DFT results

Y9HgTaMo5O32 in P2
functional: r²SCAN
incompressibility: 115 GPa

NaCaSnBrCl4 in Cm
functional: DD-RSH-CAM with spin-orbit coupling
calculated Eg^dir − Eg (DD-RSH-CAM): 0.02 eV

Sc3SnB in Pm-3m
functional: r²SCAN
mean atomic volume: 20.1 A^3/atom
experiment: volume = 19.10 Å³/atom (diffraction)

(101) Rb6PdGe4Cl24 surface in Cm
functional: r2SCAN+rVV10
surface energy γ: 0.16 J/m2